Computed values

Calculations on neutral Va_Ca in Al4 Ca2 Cu1 Pt3 (space group #115) (supercell of 30 atoms) with r²SCAN yield a density of states within about 0.4 eV of the Fermi level of 0.437 states/eV per atom. With HSE06, we obtain for a neutral Au vacancy in Pd2AuAgSn4 (space group P-3m1) (32-atom cell) a density of states within about 0.4 eV of the Fermi level of 0.357 states/eV per atom. Calculations on W substituting for Sn in L12 Ni3Sn (space group Pm-3m) (1 in 8) with HSE06 yield a density of states within about 0.4 eV of the Fermi level of 0.287 states/eV per atom. With BEEF-vdW, we obtain for In1 Ti3 (space group #225) a density of states within about 0.4 eV of the Fermi level of 1.299 states/eV per atom, a spin polarisation near the Fermi level of -12.37 % and a largest spin moment on one atom of 1.076 μB. With WC, we obtain for neutral Hf_i in Hf1 In2 Pd1 (space group #123) (supercell of 32 atoms) a density of states within about 0.4 eV of the Fermi level of 0.477 states/eV per atom. Calculations on Pd substituting for Ni in NiTeO (space group P4/nmm) (1 in 8) with AM05+U yield a density of states within about 0.4 eV of the Fermi level of 0.519 states/eV per atom. Calculations on Zn substituting for Al (site 1 of 3) in Y2Au3Al4Sn (space group C222) (1 in 12) with r²SCAN yield a density of states within about 0.4 eV of the Fermi level of 0.312 states/eV per atom. Calculations on Ag15 Au1 In4 (space group #123) with PBEsol yield a density of states within about 0.4 eV of the Fermi level of 0.296 states/eV per atom. With HSE06, we obtain for neutral Va_Nb (site 1 of 2) in Hf1 N6 Nb2 Ta3 (space group #156) (supercell of 48 atoms) a density of states within about 0.4 eV of the Fermi level of 0.206 states/eV per atom. Calculations on a neutral Au interstitial in trigonal BaSi2 (space group P-3m1) (27-atom cell) with HSE06 yield a density of states within about 0.4 eV of the Fermi level of 0.215 states/eV per atom. With LDA, we obtain for neutral Va_C (next to 6 Ti) in C2 Mo1 Si1 Ti2 (space group #186) (supercell of 48 atoms) a density of states within about 0.4 eV of the Fermi level of 0.382 states/eV per atom. Calculations on Ag12 Au4 Fe1 Mn1 (space group #2) with r²SCAN yield a density of states within about 0.4 eV of the Fermi level of 0.331 states/eV per atom, a spin polarisation near the Fermi level of -23.02 % and a largest spin moment on one atom of 4.376 μB. Calculations on La_Pu (6-fold site) in Os3 Pu5 (space group #15) (1 in every 20 substituted) with r²SCAN (remark: doubtful) yield a density of states within about 0.4 eV of the Fermi level of 1.610 states/eV per atom, a spin polarisation near the Fermi level of 64.73 %, a net spin moment of the cell of 93.33 μB and a largest spin moment on one atom of 5.218 μB. Calculations on Se4 Zr3 (space group #2) with PBEsol yield a density of states within about 0.4 eV of the Fermi level of 0.566 states/eV per atom. With HSE12s, we obtain for Pb_Hf in Hf2 Si1 (space group #140) (1 in every 16 substituted) a density of states within about 0.4 eV of the Fermi level of 0.350 states/eV per atom. With HSE06, we obtain for Ag4 Zn3 (space group #191) (remark: doubtful: the cell's symmetry or starting geometry may have kept it from a lower structure) a density of states within about 0.4 eV of the Fermi level of 0.298 states/eV per atom. With r2SCAN+SOC, we obtain for Ta_Ti in Ti2 W1 (space group #164) (1 in every 36 substituted) a density of states within about 0.4 eV of the Fermi level of 1.303 states/eV per atom. With r2SCAN+SOC, we obtain for Ni_Au (12-fold site) in Ag1 Au6 (space group #123) (1 in every 24 substituted) a density of states within about 0.4 eV of the Fermi level of 0.365 states/eV per atom. Calculations on Ga2 O4 V1 (space group #74) with PBEsol yield a density of states within about 0.4 eV of the Fermi level of 0.360 states/eV per atom and a largest spin moment on one atom of 1.937 μB. With PBEsol, we obtain for La3 Ni8 Y1 (space group #8) a density of states within about 0.4 eV of the Fermi level of 0.637 states/eV per atom. Calculations on monoclinic wolframite-type CuWO4 (space group P2/c) with PBEsol+SOC (remark: not the ground state) yield a density of states within about 0.4 eV of the Fermi level of 0.264 states/eV per atom, a largest spin moment on one atom of 0.588 μB and a largest orbital moment on one atom, in size of 0.048 μB. When CuWO4 (triclinic cuproscheelite, P-1) is measured, the ordered moment is 0.67 μB (for Cu). Calculations on Zn_Cu in Al8 Cu3 Ru1 (space group #221) (1 in every 6 substituted) with r²SCAN yield a density of states within about 0.4 eV of the Fermi level of 0.389 states/eV per atom. With PBEsol, we obtain for a neutral Pt-on-Bi antisite (site 1 of 2) in Sr8PtBi5 (space group I-4) (28-atom cell) a density of states within about 0.4 eV of the Fermi level of 0.469 states/eV per atom. Calculations on a neutral N interstitial in BaSr (space group P63/mmc) (36-atom cell) with PBEsol yield a density of states within about 0.4 eV of the Fermi level of 1.457 states/eV per atom.